Computed values

Compound; Space group; Case; Method; Remark; Theoretical band gap [eV]; lab value
Mg2BeCdS4; R3m; -; DFT-HSE06; -; 3.26; -
Hg1 S2 Te2 Zn3; R3m; -; B1WC; -; 0.15; -
Pt1 Ti1 Y1; P4/nmm; -; DFT (LDA); -; 0.00; -
Ag1 Hf1 Zr1; I4mm; -; DFT-HSE06; -; 0.00; -
Al1 N3 Sc2; Immm; uniaxially strained by +1.2% along [010]; DD-RSH-CAM; -; 1.80; -
La4 O4 S1 Te1; Cmmm; -; DFT-PBEsol; -; 2.33; -
PtPd5GeSi2; Amm2; -; DFT-PBEsol; -; 0.00; -
LuAu2GaS4; I-4; -; DD-RSH-CAM; -; 2.09; -
Hg1 Ni1 Si2 Y1; I-4m2; -; DFT-PBEsol; -; 0.00; -
hawleyite (cadmium sulfide); -; -; DFT-HSE06; -; 1.89; band gap = 2.4 eV (sphalerite)
Mn2OsSn; F-43m; on the lattice of Mn2FeSn; DFT (LDA); -; 0.00; -
NiGe2; Fm-3m; -; DFT (LDA); -; 0.00; -
Ba2As2O7 (barium pyroarsenate); Imma; -; EV93; -; 0.77; -
Hf2ZrSnSe8; C2/m; -; rev-vdW-DF2; -; 0.00; -
As2 Au3 K1 Na2; R-3m; -; DFT-HSE06; -; 0.75; -
S1 Se1 Zn2; R3m; -; DFT-PBEsol; -; 1.42; -
Ag4 Al1 Ga1 Pd4; Cmmm; -; r2SCAN-L; -; 0.00; -
La2AlCd; P4/mmm; on the lattice of La2InCd; DFT-HSE06; -; 0.00; -
CdSn2Te2Se; C2; on the lattice of PbSn2Te2Se; DFT-HSE06; doubtful; 0.33; -
Hf1 S1 Se3 Sn1; Cm; -; evGW0@r2SCAN; -; 1.56; -
MnGe (manganese monogermanide); P6/mmm; -; HISS; -; 0.00; MnGe (P213): band gap = 0 eV (a metal, no gap)
h-BN; P63/mmc; -; DFT-HSE06; -; 5.52; band gap = 6.1 eV (h-BN)
Cs1 In1 Se2; C2/c; -; B3PW91; -; 3.35; Cs1 In1 Se2 (phase not stated): band gap = 2.81 eV
Cd3 Mg2 Se6 Zn1; P-4m2; -; DFT-HSE06; -; 2.22; -
Al1 As7 Ga3 In3; R3m; -; MN12-SX; -; 0.40; -
ringwoodite (magnesium orthosilicate); -; under biaxial strain of +2% in the (110) plane; DFT-HSE06; -; 6.51; unstrained Mg2SiO4 (Pnma): optical gap = 8.4 eV (optical absorption and reflectivity)
Au4 La2 Nb3 Ta1; C222; lattice parameters set to La2TaNb3Ir4 values; HSEsol+SOC; -; 0.00; -
S5 Se1 Sn3; R3; -; r2SCAN+rVV10; -; 1.55; -
Cs1 I1 O4; F-43m; -; DFT-HSE06; -; 4.77; -
Be2 S1 Se4 Zn3; R3m; -; M06-SX; -; 3.26; -
Al4GaP4As; Imm2; -; DFT-HSE06; -; 2.19; -
MnP-type nickel germanide; -; uniaxially strained by +3% along [010]; DFT-HSE06; -; 0.00; -